First-principles data

r2SCAN+U gives Bi2NiO6 [P312] a net moment of 0.0 μB per atom.

r²SCAN predicts that orthorhombic Au2O3 [Fdd2] has a lattice thermal conductivity in its best direction at 300 K by the Boltzmann equation in r2SCAN of 51.10 W/(m K).

AMSET, without screening, in r2SCAN with spin-orbit coupling predicts that tetragonal AlCuTe2 [I-42d] (temperature: 600, carriers: electrons, doping: 19) has a Seebeck coefficient with 10¹⁹ electrons per cm³ at 600 K by AMSET of -348 μV/K.

r2SCAN+rVV10 gives the (1 1 0) surface of triclinic KSb2Se4 [P-1] a surface energy of 0.3 J/m².

r2SCAN, intrinsic part, bands filled at 300 K predicts that hexagonal Hg2La [P6/mmm] has a spin Hall conductivity in r2SCAN with the spin along its own flow of 184 ħ/e S/cm and a spin Hall conductivity in r2SCAN of 162 ħ/e S/cm.

r²SCAN predicts that monoclinic AsNb9O25 [C2] has an energy of formation of -2.7 eV per atom.

r2SCAN+rVV10 gives NaMg4P3 [R-3m] a bulk modulus of 47 GPa.

r²SCAN gives α-AlBaF5 a volume of 13 Å³ per atom. Experiment gives it a volume of 13.55 Å³/atom (diffraction).

rev-vdW-DF2 predicts that orthorhombic PbRu2Th2 [Cmmm] has a theoretical band gap of 0.0 eV.

r²SCAN gives Ru2Si [Pnma] a London penetration depth without defects in r2SCAN, with any correction for spin-orbit coupling of 65 nm, a coherence length without defects in r2SCAN, with any correction for spin-orbit coupling of 350 nm, a product of λ and the phonons' mean square energy in r2SCAN, with any correction for spin-orbit coupling of 245 meV² and a logarithmic mean energy of the phonons that couple in r2SCAN, with any correction for spin-orbit coupling of 19.4 meV.

r2SCAN+rVV10 gives orthorhombic Ni3S8Ta2 [Pbam] an energy of formation of -0.9 eV per atom.

HSE06 with spin-orbit coupling where it matters, over all directions predicts that monoclinic BiInO4 [P2/c] (carriers: electrons) has a mean electron mass of 0.17 electron masses.